Computed values

InAl6P7 (space group R3m)
functional: DFT-HSE06
calculated smallest direct gap: 2.840 eV

As2BaMg2O8 (space group No. 148)
functional: DFT-PBEsol
remark: without LO-TO splitting
highest phonon wavenumber at q = 0 (without LO–TO splitting): 882 1/cm

RbKLiP (space group P63mc)
functional: DFT-HSE06
E_form: -0.3 eV per atom

Ba2CaF6Sr3 (space group No. 12)
functional: DFT-PBEsol
compression modulus: 39 GPa

CuLuS3Sr (space group No. 63)
functional: DFT (LDA)
atomic volume: 20 Å^3/atom
lab value: volume 21.15 Å³/atom (298 K, diffraction)

AuPt3 (space group No. 187)
functional: DFT-r2SCAN
length of lattice vector a: 2.775 Å
cell length c: 9.509 Å
D_calc: 20.48 g/cm³
avg. NN distance r_NN: 2.775 Å

L12 LaPb3 (space group No. 221)
functional: PET-OMAD-S (machine-learned potential)
compression modulus: 45 GPa

BN6Sc5 (space group No. 10)
functional: DFT-r2SCAN
D_calc: 4.146 g/cm³
avg. NN distance r_NN: 2.100 Å
length of lattice vector a: 5.538 Å
lattice parameter b: 3.023 Å
cell length c: 7.663 Å
conventional unit-cell parameter β: 93.55 °

Sc3YAl2N6 (space group P-3m1)
functional: DFT-PBEsol
compression modulus: 213 GPa

Mo3Sn2V3 (space group No. 155)
functional: DFT-HSE06
DOS within ~0.2 eV of E_F: 0.364 states/eV per atom

LaSe2 (space group No. 71)
functional: DFT-PBEsol
atomic volume: 28 Å^3/atom

PtV (space group No. 123)
functional: DFT-PBEsol
E_form: -0.6 eV per atom

Mo3Rh (space group No. 225)
functional: BEEF-vdW
remark: without LO-TO splitting
highest phonon wavenumber at q = 0 (without LO–TO splitting): 173 1/cm

Sr2PdPtAg2Ge4 (space group C222)
functional: r2SCAN+rVV10
remark: doubtful: it includes the strain energy of another functional's geometry
E_form: -0.5 eV per atom

Cd2OTe (space group I-42d), +1.5% biaxial strain in the (001) plane
functional: DFT-r2SCAN
remark: without LO-TO splitting
highest phonon wavenumber at q = 0 (without LO–TO splitting): 406 1/cm

Ga7Zr (space group No. 225)
functional: HSEsol
remark: without LO-TO splitting
highest phonon wavenumber at q = 0 (without LO–TO splitting): 222 1/cm

CaCl4Pb (space group No. 123)
functional: DFT-HSE06
calculated bandgap energy: 4.3 eV

BaHfN2 (space group No. 122)
functional: OFR2
E_form: -1.5 eV per atom

Ni5Ti (space group No. 65)
functional: SCAN
remark: doubtful: it includes the strain energy of another functional's geometry
E_form: -0.3 eV per atom

MgZrIrIn (space group F-43m), +3% uniaxial strain along [110]
functional: DFT-PBEsol
atomic volume: 18 Å^3/atom

W2Ti2Te5Se3 (space group Pm)
functional: SevenNet-l3i5 (machine-learned potential)
remark: doubtful: it includes the strain energy of another functional's geometry
E_form: -0.5 eV per atom

TiCr2 (space group Fd-3m)
functional: revTPSS
calculated bandgap energy: 0.0 eV

CGaZr3 (space group No. 221)
functional: DFT-r2SCAN
atomic volume: 18 Å^3/atom

HfMo2N (space group No. 129)
functional: PET-OMat-S (machine-learned potential)
E_form: -0.9 eV per atom